Calculated properties

GeBrF5 [C2/c] by r2SCAN+rVV10 => volume 15.1 Å³/atom
CaZnSi2O6 clinopyroxene by DFT (r2SCAN) => volume 11.1 Å³/atom; vs lab value: volume = 11.18 Å³/atom (diffraction)
LiPCl6 [R-3] by r2SCAN+rVV10 => volume 20.9 Å³/atom
YNi2Ir3 [P6/mmm] by DFT (r2SCAN) => volume 15.6 Å³/atom
RhBO3 [C2/c] by DFT (r2SCAN) => volume 9.1 Å³/atom
KNbB2O6 [Pna2_1] by r2SCAN+rVV10 => volume 12.8 Å³/atom
ZrTe4 [P4/mcc] by r2SCAN+rVV10 => volume 31.5 Å³/atom
Sr4Cu3Hg [P-6m2] by DFT (r2SCAN) => volume 33.5 Å³/atom
YRh3Ga2 [P6/mmm] by r2SCAN+rVV10 => volume 16.7 Å³/atom
Pd7Be [R3] by DFT (PBEsol) => volume 14.0 Å³/atom
BaAuBH4 [R3m] by DFT (r2SCAN) => volume 16.4 Å³/atom
NH4NO3 [Cmm2] by optB86b-vdW => volume 8.9 Å³/atom; vs lab value: NH4NO3 (P42): volume = 8.65 Å³/atom (123 K, diffraction)